Computed values

vdW-DF run on SiGeO4 [P21], (100) surface, 4.4 Å film finished: calculated band gap = 4.14 eV
PET-OMat-S (machine-learned potential) run on (112̄0)-oriented Pd₂AgSn₂ surface [P3m1, No. 156], t_film = 6.7 Å finished: γ_surf = 0.74 J m-2
DFT-PBE run on (100)-oriented GaAl₄As₅ surface [Imm2, No. 44], t_film = 6.1 Å finished: E_vac − E_CBM = 4.95 eV
DFT-PBE run on (100)-oriented NbWO₄ surface [Cmmm, No. 65], t_film = 10.6 Å finished: γ_surf = 1.41 J m-2
HSE06@PBE run on SnGeSeTe [Pm], sheet, 1 layer (remark: doubtful) finished: E_vac − E_CBM = 3.94 eV
PBE+D3(BJ) run on TaMoS₂Se₂ [P6̄m2, No. 187] finished: lattice parameter along the a axis = 3.289 Å, unit cell dimension c = 12.28 Å
SevenNet-l3i5 (machine-learned potential) run on SrBe₃O₄ [P6̄2c, No. 190], neutral oxygen-site vacancy (V_O) (5-fold site), 48-atom cell, μi = μi(pure element) finished: formation enthalpy = 6.73 eV
DFT-PBEsol run on c-BN finished: B0 = 387 GPa; vs experiment: bulk modulus 401 GPa (zincblende, ceramic)